Calculated properties

CaI6Sc2 [#149] was studied in r2SCAN+rVV10, where its E_f equals -1.44 eV atom⁻¹.
Within r2SCAN, LuYTa2O8 [C2] is found to have a cell volume per atom of 12.1 A^3/atom.
Cd2Cs3F13Tl2 [#139] was studied in r2SCAN, where its E_f equals -2.45 eV atom⁻¹.
Within evGW0, orthorhombic Ca2Si is found to have a calculated band-gap energy of 0.91 eV. Measurements on it find a band gap of 0.9 eV (298 K).
HgNiMnO4 [Imma] was studied in PBE, where its cell volume per atom equals 11.8 A^3/atom.
Within PBE, BNbSiTa2 [#65] is found to have an E_f of -0.62 eV atom⁻¹.
FeGeSn [#127] was studied in r2SCAN, where its magnetic moment equals 0.00 Bohr magnetons per atom.
K2Lu3O6Tl [#12] was studied in HSE06, where its calculated band-gap energy equals 3.92 eV.
Within r2SCAN+U, Ag3Co2F7 [#8] is found to have a largest atomic magnetic moment of 2.61 μ_B, a saturation magnetization of 0.00 T and an energetic preference for ferromagnetism over the lowest-lying alternative ordering of -4 meV per magnetic atom.
Within HSE06, MgNa2Pb [#194] is found to have a calculated band-gap energy of 0.00 eV. In the lab, it shows a band gap of 0 eV (metallic, no gap).
Th3HfO8 [Cmmm] was studied in r2SCAN, where its E_f equals -3.99 eV atom⁻¹.
Within r2SCAN, Er2NiSb2 [P-4m2] (remark: 4f levels left out) is found to have a calculated band-gap energy of 0.00 eV.
CsF5Zn2 [#9] (non-spin-polarized) was studied in PBE, where its E_f equals -2.41 eV atom⁻¹.
Within r2SCAN, Cr2S4Ti [#8] is found to have a cell volume per atom of 17.0 A^3/atom.
Within r2SCAN, B3Yb2 [#63] (non-spin-polarized) is found to have an E_f of -0.39 eV atom⁻¹.
Within PBE, Mn2Ge [P-3m1] is found to have an E_f of -0.04 eV atom⁻¹.
Within HSEsol, BeAl2Te4 [I-4] is found to have an E_f of -0.54 eV atom⁻¹.
Within r2SCAN, monoclinic wolframite-type CuO4W is found to have an E_f of -1.78 eV atom⁻¹. In the lab, CuO4W (P-1) shows a formation enthalpy of -1105 kJ/mol, or -1.9088 eV/atom (298 K).
Mn5O8V [#12] was studied in r2SCAN+U, where its cell volume per atom equals 11.2 A^3/atom.
Within r2SCAN, CeKO2 [#166] is found to have an E_f of -2.88 eV atom⁻¹.
N2U [#225] was studied in r2SCAN, where its cell volume per atom equals 12.2 A^3/atom. In the lab, it shows a volume of 12.40 Å³/atom (diffraction).
Within r2SCAN, Be2F5Na [#9] is found to have a mass density of 2.31 g/cm3 and a cohesive energy per atom of 5.00 eV atom⁻¹.
Within PBE, CuGd2NaS4 [#63] is found to have an E_f of -1.63 eV atom⁻¹.
MgSrZn [#62] was studied in PBE, where its mass density equals 3.49 g/cm3, its cohesive energy per atom equals 1.58 eV atom⁻¹ and its electronic density of states at the Fermi level N(EF) equals 0.65 per eV per atom.